Calculations on monoclinic Sr₂ThCu₂S₅ (C2/m, No. 12) with HSE yield a calculated band gap of 1.91 eV.

With GGA-PBEsol, we obtain for tetragonal YCu₄Zn₂ (I4/mmm, No. 139) (+2.25% (001) biaxial strain, out-of-plane dimension fixed) a calculated band gap of 0.00 eV.

With BEEF-vdW, we obtain for Föppl-structure LiO (-1% equibiaxial strain in (112̄0)) a volume of 8.2 Å³/atom. Experiment gives unstrained LiO (P63/mmc) a volume of 8.37 Å³/atom (diffraction).

With vdW-DF-C09, we obtain for RbLiCdF6 (P312) a density of states within about 0.2 eV of the Fermi level of 1.140 states/eV per atom, a shear modulus (Hill average) of 6.31 GPa, a Young's modulus (Hill average) of 17.67 GPa, an elastic constant C11 of 37.64 GPa, an elastic constant C12 of 30.25 GPa and an elastic constant C13 of 23.68 GPa.

With HSE, we obtain for tetragonal Al₅As₄Sb (I4̄, No. 82) a calculated smallest direct gap of 2.405 eV.

Calculations on tetragonal ScRhIr₂ (P4/mmm, No. 123) with HSE yield a density of states within about 0.2 eV of the Fermi level of 0.680 states/eV per atom, a mean Fermi velocity of 5.324 10⁵ m/s, a shear modulus (Hill average) of 129.2 GPa, a Young's modulus (Hill average) of 330.6 GPa, an elastic constant C11 of 374.6 GPa and an elastic constant C12 of 179.5 GPa.

Calculations on Ag2GeTe3 (Cm) with GGA-PBEsol yield a volume of 30.3 Å³/atom.

With HSE06+D3(BJ), we obtain for monoclinic As₂SeSCl₂ (Pm, No. 6) (remark: doubtful: the cell and its end members may not have kept one structure) an energy of mixing from AsSCl and AsSeCl in the P21/m structure of 3.040 meV/atom.

Calculations on SrSi2 (P63/mmc) with PET-OMat-S (machine-learned potential) yield an elastic constant C44 of 39.63 GPa, a Poisson's ratio (Hill average) of 0.271, a longitudinal speed of sound in a polycrystal of 5.139 km/s, a transverse speed of sound in a polycrystal of 2.878 km/s and an elastic Debye temperature of 332.9 K. As measured, SrSi2 (P4332) has a Debye temperature of 380 K (polycrystal, from elastic constants, quoted from Hashimoto et al.).

Calculations on TaNiIr2 (I-4m2) with optB88-vdW yield a density of states within about 0.2 eV of the Fermi level of 1.199 states/eV per atom and a mean Fermi velocity of 2.061 10⁵ m/s.

Calculations on tetragonal B₂PAs (I4̄2d, No. 122) with GGA-PBEsol yield a shear modulus (Hill average) of 144.9 GPa, a Young's modulus (Hill average) of 331.6 GPa, an elastic constant C11 of 310.6 GPa, an elastic constant C12 of 76.63 GPa and an elastic constant C13 of 78.08 GPa.

Calculations on monoclinic Li₂CdSnSeSTe₂ (Cm, No. 8) with r²SCAN yield an energy of formation of -0.81 eV/atom.

Calculations on orthorhombic Pd₄Si (Cmmm, No. 65) with optPBE-vdW yield a density of states within about 0.2 eV of the Fermi level of 0.436 states/eV per atom.

With r²SCAN, we obtain for trigonal PtCu₂ (P3̄m1, No. 164) a density of states within about 0.2 eV of the Fermi level of 0.335 states/eV per atom and a mean Fermi velocity of 8.806 10⁵ m/s.

With SOGGA, we obtain for triclinic Mg₂Hg₄Se₃S₃ (P1, No. 1) a volume of 25.8 Å³/atom.

With GGA-PBEsol, we obtain for LiSrAs (P-6m2) an energy of formation of -0.95 eV/atom.

With HSEsol, we obtain for orthorhombic Ag₂Te (Cmcm, No. 63) a calculated smallest direct gap of 0.924 eV.

Calculations on orthorhombic Co₂Sn₃Pb (Fmm2, No. 42) (at 8 gigapascals) with GGA-PBEsol yield a density of states within about 0.2 eV of the Fermi level of 0.481 states/eV per atom.

With GGA-PBEsol, we obtain for cubic VFeCoGa (F4̄3m, No. 216) (+1.6% equibiaxial strain in (001)) a net moment of 0.24 μB/atom.

Calculations on cubic Ba₂SrSO₆ (Fm3̄m, No. 225) with HSE yield a calculated band gap of 5.41 eV.

With GGA-PBEsol, we obtain for monoclinic Ta₂NbCN₂ (Cm, No. 8) an energy of formation of -1.00 eV/atom.

With HSE, we obtain for alpha-Co (P6₃/mmc, No. 194) (sheared by +3% between the [11̄00] and [0001] axes) (remark: doubtful: it relaxed to a cell whose proportions differ from the given one's by over 8%) a density of states within about 0.2 eV of the Fermi level of 0.674 states/eV per atom, a spin polarisation near the Fermi level of -67.32 %, a largest spin moment on one atom of 2.226 μB, an energy relative to the unstrained cell of -0.411 meV/atom and a shear stress of -0.572 GPa. In experiments on unstrained Co (P63/mmc), the ordered moment is 1.71 μB (powder, for Co).

With SevenNet-l3i5 (machine-learned potential), we obtain for cubic KLi₂Sb (Fm3̄m, No. 225) a volume of 24.1 Å³/atom.

With r²SCAN, we obtain for rhombohedral LiYTe₂ (R3̄m, No. 166) a calculated band gap of 1.36 eV.

With MACE-MPA-0 (machine-learned potential), we obtain for monoclinic YCuAl (C2/m, No. 12) (remark: without LO-TO splitting) a top optical phonon of 264 cm-1.

With HSE, we obtain for tetragonal PtPd₂Cd (P4/mmm, No. 123) a bulk modulus of 163 GPa.

With PBEsol+D3, we obtain for K4AuHCl2 (P2/m) a volume of 29.8 Å³/atom.

Calculations on CdGeN2 (R3m) (on the lattice of ZnGeN2) with r2SCAN+D3(BJ) yield a calculated band gap of 0.00 eV.

Calculations on orthorhombic Pb₃O₄ (Pbam, No. 55) (-0.75% equibiaxial strain in (100)) with PET-OMat-S (machine-learned potential) yield an energy relative to the unstrained cell of 0.730 meV/atom and a mean in-plane stress, positive in tension of -0.897 GPa.

Calculations on tetragonal Pt₄Pd₆LiNi (I4/mmm, No. 139) with GGA-PBEsol yield a bulk modulus of 205 GPa.

Calculations on LaAu2AgZn2 (P-3m1) (on the lattice of SrAu2AgZn2) with GGA-PBEsol yield a density of states within about 0.2 eV of the Fermi level of 0.600 states/eV per atom, a Drude plasma energy (mean over directions) of 5.092 eV, a Drude plasma energy (in the basal plane) of 5.613 eV, a Drude plasma energy (along c) of 3.845 eV, a resistivity times mean free path, ρλ (mean over directions) of 11.38 10⁻¹⁶ Ω m² and a resistivity times mean free path, ρλ (in the basal plane) of 9.706 10⁻¹⁶ Ω m².

Calculations on Ba3PtO4 (I4/mmm) (-0.5% biaxial strain in the (001) plane) with r²SCAN yield a strain normal to the (001) plane of 0.279 %.